{"compound": "(010)-oriented BaMgF4 surface", "space_group": "Cmcm, orthorhombic", "system": "14.4 Å thick film", "method": "DFT-PBEsol", "calculated band gap [eV]": 6.71, "experimental value": "bulk BaMgF4 (Cmc21): optical gap 9.5 eV (absorption onset from transmission and excitation spectra)"}
{"compound": "NaScTiSnO6", "space_group": "R3", "method": "DSH", "calculated band gap [eV]": 6.29}
{"compound": "LaSc5Zn4", "system": "thin film exposing the (101) face, ~10 Å thick, indexed on the ordered crystal's axes, outermost Sc replaced by Mg", "method": "DFT-HSE06", "calculated band gap [eV]": 0.00}
{"compound": "Fe4Pd4Ni5", "system": "thin film exposing the (100) face, ≈9-Å-thick layer, indices in the ordered crystal's lattice basis", "method": "HISS", "calculated band gap [eV]": 0.00}